Task: estimate the r²SCAN result for MnAuCsTe2 (#67) (cell parameters taken from CsAuHgTe2).
Answer: largest spin moment on one atom 4.571 μB

Q: What does LDA+SOC give for RuBaF6 (#166)?
A: The largest spin moment on one atom is 1.479 μB and the largest orbital moment on one atom, in size is 0.253 μB.

Q: What does HSE06 give for rhombohedral FeLaO3 (under 2.5 GPa)?
A: The largest spin moment on one atom is 4.181 μB.
As measured, FeLaO3 (Pnma) at ambient pressure has an ordered moment of 4 μB (for Fe, 290 K, neutron powder diffraction).

Q: What does r²SCAN give for ZnMnHg2S2Se2 (#8) (remark: not the ground state)?
A: The largest spin moment on one atom is 4.414 μB and the energy of mixing from HgZnSSe and HgMnSSe in the Cm structure is -6.214 meV/atom.

Task: estimate the MS-B86bl result for rhombohedral BiFeO3 (R3c).
Answer: largest spin moment on one atom 3.906 μB
In experiments on it, the ordered moment is 4.11 μB (rhombohedrally distorted perovskite, single crystal, for Fe).

Task: estimate the TPSSh result for KLu2FeO6 (R-3).
Answer: largest spin moment on one atom 2.535 μB

Task: estimate the optPBE-vdW result for NiRbAsF6 (#143).
Answer: largest spin moment on one atom 1.665 μB

Task: estimate the PBEsol result for Y2MoNbSi2 (P-4m2).
Answer: largest spin moment on one atom 0.154 μB

Task: estimate the mBEEF result for RuScCa2O6 (#225) (remark: not the ground state).
Answer: largest spin moment on one atom 2.060 μB

Task: estimate the M06-SX result for V2ZrS3Se3 (#156).
Answer: largest spin moment on one atom 1.422 μB

Task: estimate the HSE06 result for MnCaSi2O6 (#148) (uniaxial [11-20] strain of -3%).
Answer: largest spin moment on one atom 4.458 μB, energy relative to the unstrained cell 4.179 meV/atom and uniaxial stress, positive in tension -3.446 GPa

Task: estimate the rev-vdW-DF2 result for RuLaSrBaO6 (#146) (+3% [11-20] uniaxial strain, lateral dimensions fixed) (remark: not the ground state).
Answer: largest spin moment on one atom 1.951 μB